Relaxed structures from a DFT study of Si on N's site in AlN (P63mc)

They can include metastable forms, forms that only their symmetry keeps from distorting, and reference structures, such as a clean host or a free molecule. Many lattices were held, and may come from another functional.

A supercell with the defect (36 Al, 35 N and 1 Si atoms, charge +1, net moment 2 μB), relaxed in r2SCAN:
72
Lattice="9.3154 0 0 4.6577 8.0673 0 0 0 9.952" pbc="T T T"
Al 4.655 4.486 0.016
Al 10.856 4.475 0
Al 9.318 7.172 0.001
Al 12.422 7.188 0
Si 9.292 1.809 1.671
N 3.144 1.797 1.893
N 6.161 1.802 1.904
N 4.642 4.493 1.909
N 7.732 4.524 1.904
N 10.854 4.503 1.915
N 6.227 7.139 1.893
N 9.311 7.176 1.908
N 12.397 7.175 1.915
Al 4.655 0.896 2.487
Al 3.096 3.593 2.49
Al 6.194 3.597 2.493
Al 4.649 6.282 2.49
Al 7.764 6.281 2.487
Al 10.86 6.282 2.492
Al 1.796 0.758 2.596
Al 7.508 0.799 2.681
Al 9.274 3.859 2.681
N 1.57 0.889 4.449
N 4.654 0.896 4.38
N 3.1 3.596 4.383
N 6.201 3.593 4.391
N 4.648 6.278 4.383
N 7.763 6.281 4.38
N 10.86 6.281 4.385
N 7.716 0.881 4.52
N 9.307 3.638 4.52
Al 3.134 1.822 4.987
Al 6.162 1.823 5.023
Al 9.305 1.801 4.98
Al 4.65 4.488 4.985
Al 7.714 4.512 5.022
Al 10.901 4.51 5.016
Al 6.202 7.135 4.986
Al 12.414 7.132 5.016
Al 9.312 7.175 4.992
N 3.144 1.816 6.85
N 6.181 1.816 6.887
N 9.326 1.789 6.945
N 4.656 4.486 6.886
N 7.73 4.499 6.887
N 10.897 4.503 6.884
N 6.211 7.129 6.85
N 12.419 7.139 6.884
N 9.317 7.173 6.887
Al 1.636 0.85 7.345
Al 7.704 0.865 7.379
Al 9.315 3.655 7.379
Al 4.658 0.897 7.487
Al 3.114 3.592 7.485
Al 6.197 3.596 7.496
Al 4.659 6.267 7.485
Al 7.765 6.278 7.486
Al 10.867 6.278 7.498
N 1.663 0.835 9.199
N 7.724 0.872 9.263
Al 9.376 1.76 9.329
N 9.319 3.635 9.263
N 4.671 0.895 9.374
N 3.101 3.583 9.382
N 6.212 3.587 9.389
N 4.66 6.283 9.382
N 7.773 6.267 9.374
N 10.872 6.274 9.389
Al 3.109 1.781 9.931
Al 6.224 1.79 9.946
Al 7.774 4.475 9.946
Al 6.224 7.177 9.931

A supercell with the defect (96 Al, 95 N and 1 Si atoms, charge +1, net moment 2 μB), relaxed in r2SCAN:
192
Lattice="12.4205 0 0 6.2102 10.7565 0 0 0 14.928" pbc="T T T"
Al 4.654 4.479 0.008
Al 7.76 4.483 0.008
Al 10.864 4.489 0.004
Al 13.97 4.482 0.002
Al 6.21 7.172 0.007
Al 12.421 7.17 0.002
Al 15.528 7.169 -0.001
Al 13.976 9.86 0.001
Al 17.079 9.86 -0.001
Si 12.444 1.805 1.716
N 3.187 1.781 1.895
N 6.207 1.802 1.896
N 9.225 1.801 1.901
N 4.641 4.48 1.908
N 7.747 4.487 1.907
N 13.969 4.519 1.911
N 10.8 4.579 1.903
N 6.2 7.176 1.907
N 9.304 7.167 1.896
N 12.419 7.176 1.909
N 15.527 7.168 1.899
N 7.82 9.765 1.892
N 17.049 9.838 1.909
N 10.879 9.854 1.907
N 13.972 9.861 1.908
Al 4.708 0.888 2.499
Al 7.707 0.895 2.502
Al 3.093 3.575 2.502
Al 6.199 3.591 2.491
Al 9.299 3.6 2.503
Al 4.656 6.271 2.493
Al 7.754 6.278 2.49
Al 10.84 6.333 2.505
Al 13.985 6.308 2.501
Al 9.353 8.916 2.501
Al 15.503 8.933 2.5
Al 6.217 8.967 2.5
Al 12.427 8.963 2.498
Al 1.817 0.718 2.568
Al 10.582 0.785 2.629
Al 12.35 3.888 2.63
N 1.583 0.877 4.43
N 4.663 0.895 4.398
N 7.759 0.899 4.401
N 3.096 3.583 4.403
N 6.206 3.586 4.391
N 9.314 3.589 4.407
N 4.655 6.276 4.391
N 7.762 6.279 4.391
N 10.865 6.285 4.404
N 13.974 6.281 4.399
N 6.21 8.971 4.402
N 9.322 8.962 4.4
N 12.424 8.965 4.394
N 15.526 8.964 4.397
N 10.831 0.885 4.463
N 12.41 3.638 4.473
Al 3.124 1.799 5.014
Al 6.208 1.799 4.992
Al 9.286 1.811 5.033
Al 12.422 1.799 4.964
Al 4.657 4.484 4.981
Al 7.752 4.488 4.983
Al 10.838 4.506 5.037
Al 13.99 4.5 5.025
Al 6.208 7.168 4.981
Al 9.309 7.172 4.994
Al 12.421 7.177 4.993
Al 15.528 7.171 4.991
Al 7.767 9.838 5.017
Al 17.076 9.837 5.024
Al 10.874 9.858 4.99
Al 13.971 9.86 4.991
N 3.108 1.793 6.903
N 6.211 1.795 6.884
N 9.31 1.797 6.915
N 12.422 1.793 6.877
N 4.659 4.484 6.877
N 7.757 4.485 6.879
N 10.859 4.487 6.919
N 13.977 4.486 6.911
N 6.209 7.168 6.877
N 9.312 7.17 6.886
N 12.421 7.173 6.886
N 15.527 7.171 6.883
N 7.764 9.856 6.904
N 10.871 9.859 6.882
N 13.973 9.86 6.884
N 17.077 9.857 6.908
Al 1.55 0.899 7.48
Al 4.666 0.892 7.473
Al 7.755 0.893 7.48
Al 10.873 0.9 7.482
Al 3.115 3.592 7.477
Al 6.209 3.589 7.473
Al 9.301 3.594 7.486
Al 12.421 3.583 7.481
Al 4.659 6.274 7.472
Al 7.759 6.275 7.473
Al 10.868 6.286 7.482
Al 13.974 6.284 7.48
Al 6.211 8.952 7.477
Al 9.324 8.96 7.474
Al 12.423 8.964 7.476
Al 15.519 8.96 7.479
N 1.551 0.898 9.394
N 4.669 0.891 9.362
N 7.759 0.892 9.369
N 10.876 0.9 9.395
N 3.116 3.592 9.363
N 6.211 3.587 9.37
N 9.307 3.591 9.372
N 12.422 3.578 9.395
N 4.659 6.275 9.369
N 7.763 6.275 9.37
N 10.872 6.283 9.371
N 13.975 6.282 9.369
N 6.211 8.953 9.363
N 9.327 8.959 9.363
N 12.425 8.963 9.37
N 15.521 8.96 9.369
Al 3.128 1.801 9.931
Al 9.301 1.8 9.94
Al 10.855 4.492 9.94
Al 13.989 4.492 9.938
Al 7.768 9.836 9.931
Al 17.078 9.841 9.938
Al 6.212 1.794 9.958
Al 12.424 1.791 9.982
Al 4.663 4.485 9.962
Al 7.757 4.485 9.964
Al 6.211 7.164 9.962
Al 9.315 7.169 9.958
Al 12.423 7.174 9.961
Al 15.528 7.17 9.961
Al 10.874 9.858 9.955
Al 13.973 9.858 9.961
N 3.144 1.805 11.816
N 9.293 1.803 11.83
N 10.848 4.496 11.83
N 13.996 4.496 11.83
N 7.771 9.819 11.816
N 17.077 9.831 11.829
N 6.215 1.796 11.853
N 4.662 4.483 11.859
N 7.76 4.483 11.861
N 6.211 7.165 11.859
N 9.314 7.164 11.852
N 12.424 7.169 11.857
N 15.53 7.168 11.858
N 10.873 9.857 11.852
N 13.976 9.858 11.858
N 12.429 1.786 11.963
Al 1.649 0.84 12.335
Al 4.676 0.893 12.438
Al 7.755 0.895 12.442
Al 10.795 0.851 12.359
Al 3.114 3.586 12.438
Al 6.211 3.586 12.448
Al 9.31 3.59 12.441
Al 12.422 3.67 12.361
Al 4.661 6.272 12.449
Al 7.763 6.273 12.448
Al 10.866 6.283 12.441
Al 13.98 6.282 12.444
Al 9.328 8.949 12.437
Al 6.214 8.954 12.437
Al 12.424 8.962 12.446
Al 15.523 8.953 12.444
N 1.644 0.842 14.21
N 4.674 0.89 14.333
N 7.765 0.895 14.338
N 10.823 0.869 14.255
Al 12.456 1.767 14.257
N 3.097 3.578 14.344
N 6.209 3.586 14.347
N 9.32 3.584 14.345
N 12.421 3.635 14.258
N 4.659 6.273 14.347
N 7.763 6.275 14.347
N 10.872 6.276 14.336
N 13.975 6.273 14.343
N 6.214 8.972 14.343
N 9.331 8.953 14.331
N 12.428 8.961 14.344
N 15.529 8.962 14.343
Al 3.122 1.78 14.916
Al 6.214 1.793 14.925
Al 9.311 1.793 14.926
Al 9.318 7.166 14.926
Al 7.782 9.847 14.918
Al 10.875 9.855 14.926

A supercell with the defect (36 Al, 35 N and 1 Si atoms, charge +1, net moment 2 μB), relaxed in HSE06 with r2SCAN's correction to the forces for the k-mesh:
72
Lattice="9.3133 0 0 4.6567 8.0656 0 0 0 9.9491" pbc="T T T"
Al 4.657 4.48 0.013
Si 9.318 1.76 1.664
N 3.115 1.769 1.912
N 6.2 1.769 1.912
N 4.655 4.463 1.905
N 7.738 4.512 1.888
N 10.884 4.508 1.888
N 6.226 7.124 1.901
N 12.4 7.124 1.899
N 9.313 7.162 1.904
Al 4.659 0.887 2.487
Al 3.106 3.574 2.485
Al 6.209 3.575 2.485
Al 4.659 6.256 2.489
Al 7.764 6.275 2.481
Al 10.866 6.272 2.479
Al 9.312 3.878 2.592
Al 1.769 0.728 2.683
Al 7.548 0.724 2.679
N 4.662 0.889 4.38
N 3.113 3.578 4.378
N 6.208 3.578 4.377
N 9.316 3.603 4.438
N 4.661 6.265 4.386
N 7.77 6.274 4.374
N 10.866 6.273 4.372
N 1.598 0.866 4.521
N 7.727 0.866 4.516
Al 3.147 1.808 5.014
Al 6.172 1.808 5.011
Al 9.317 1.779 4.975
Al 4.658 4.473 4.98
Al 7.723 4.493 4.98
Al 10.906 4.492 4.979
Al 6.211 7.114 5.019
Al 12.42 7.113 5.017
Al 9.316 7.166 4.986
N 7.72 4.504 6.842
N 10.903 4.503 6.842
N 3.134 1.807 6.881
N 6.176 1.807 6.879
N 9.311 1.806 6.938
N 4.655 4.477 6.88
N 6.204 7.133 6.884
N 12.42 7.132 6.881
N 9.312 7.169 6.881
Al 9.314 3.687 7.335
Al 1.61 0.864 7.375
Al 7.703 0.862 7.372
Al 4.658 0.896 7.494
Al 3.113 3.591 7.479
Al 6.202 3.591 7.479
Al 4.658 6.258 7.49
Al 7.763 6.276 7.482
Al 10.865 6.275 7.481
N 9.316 3.725 9.185
N 1.589 0.885 9.263
N 7.724 0.882 9.256
Al 9.308 1.878 9.319
N 4.659 0.906 9.384
N 3.101 3.588 9.376
N 6.219 3.587 9.376
N 4.66 6.278 9.383
N 7.76 6.292 9.369
N 10.874 6.292 9.369
Al 3.09 1.789 9.947
Al 6.225 1.788 9.946
Al 7.772 4.493 9.924
Al 10.856 4.493 9.923
Al 6.207 7.187 9.94
Al 9.315 7.174 9.947
Al 12.422 7.187 9.938

A supercell with the defect (36 Al, 35 N and 1 Si atoms, charge +1, net moment 2 μB), relaxed in PBEsol with r2SCAN's correction to the forces for the k-mesh:
72
Lattice="9.3391 0 0 4.6695 8.0879 0 0 0 9.9644" pbc="T T T"
Al 4.67 4.494 0.013
Si 9.319 1.807 1.644
N 3.149 1.796 1.894
N 6.179 1.801 1.904
N 4.654 4.498 1.909
N 7.752 4.527 1.904
N 10.882 4.508 1.914
N 6.242 7.152 1.894
N 9.335 7.188 1.907
N 12.43 7.188 1.915
Al 4.669 0.893 2.485
Al 3.106 3.598 2.488
Al 6.213 3.603 2.491
Al 4.663 6.295 2.488
Al 7.787 6.293 2.485
Al 10.888 6.294 2.489
Al 1.797 0.758 2.604
Al 7.537 0.799 2.682
Al 9.301 3.856 2.683
N 4.672 0.896 4.381
N 3.113 3.605 4.384
N 6.222 3.602 4.392
N 4.665 6.292 4.384
N 7.79 6.297 4.381
N 10.892 6.297 4.386
N 1.58 0.89 4.462
N 7.742 0.883 4.53
N 9.336 3.645 4.532
Al 3.149 1.825 4.988
Al 6.179 1.827 5.023
Al 9.333 1.802 4.982
Al 4.665 4.497 4.988
Al 7.734 4.522 5.024
Al 10.934 4.52 5.018
Al 6.221 7.146 4.988
Al 12.449 7.144 5.017
Al 9.339 7.19 4.995
N 3.155 1.818 6.856
N 6.193 1.817 6.892
N 4.667 4.491 6.892
N 7.746 4.506 6.893
N 10.928 4.51 6.89
N 6.226 7.137 6.856
N 12.451 7.147 6.89
N 9.34 7.185 6.895
N 9.35 1.787 6.958
Al 1.649 0.845 7.341
Al 7.721 0.861 7.374
Al 9.341 3.666 7.375
Al 4.672 0.895 7.496
Al 3.125 3.597 7.493
Al 6.213 3.602 7.503
Al 4.673 6.279 7.492
Al 7.786 6.29 7.496
Al 10.897 6.29 7.507
N 1.676 0.834 9.201
N 7.746 0.873 9.265
Al 9.402 1.76 9.306
N 9.348 3.644 9.266
N 4.688 0.898 9.387
N 3.114 3.591 9.394
N 6.232 3.595 9.4
N 4.677 6.298 9.394
N 7.797 6.281 9.388
N 10.906 6.289 9.401
Al 3.116 1.782 9.942
Al 6.241 7.195 9.943
Al 6.245 1.791 9.955
Al 7.798 4.481 9.956
Al 10.885 4.481 9.961
Al 9.344 7.187 9.962
Al 12.458 7.206 9.961
